Computed values

Rh2CuAl3 (P4/mmm) was studied in DFT-HSE06, where its theoretical energy band gap equals 0.00 eV. ScZrRhCu (F-43m) (at 6 GPa) was studied in TM, where its theoretical energy band gap equals 0.00 eV. As measured, TeO2 (P41212) has an optical gap of 3.69 eV (from a Tauc plot for an indirect gap, at room temperature, by diffuse reflectance, on a powder). Within WC, alpha-tellurium dioxide (-3% biaxial strain in the (110) plane) is found to have a theoretical energy band gap of 2.64 eV. Sr6SiGeO2 (Imm2) was studied in HISS, where its theoretical energy band gap equals 0.69 eV.